Calculated properties

## Ag1 F5 Fe2 O1 (Pmma, No. 51)
r2SCAN+U results
volume: 12.8 Å3/atom

## Be4 C6 K6 O19 (R-3, No. 148)
r2SCAN results
volume: 14.1 Å3/atom
experimental value: volume 14.10 Å³/atom (diffraction)

## B1 Ga1 (P-1, No. 2)
r2SCAN results
volume: 13.7 Å3/atom

## NiFe3O6 (P21)
r2SCAN+U results
volume: 10.0 Å3/atom

## Cu1 F6 Pd2 (Pbca, No. 61)
r2SCAN results
volume: 12.5 Å3/atom

## Al1 Cu3 Ga4 N4 V12 (R3, No. 146)
r2SCAN results
volume: 11.5 Å3/atom

## CrSn3P4 (P-3)
r2SCAN+rVV10 results
volume: 23.0 Å3/atom

## Cs3 O6 Os1 (P6_3/mmc, No. 194)
r2SCAN results
volume: 23.6 Å3/atom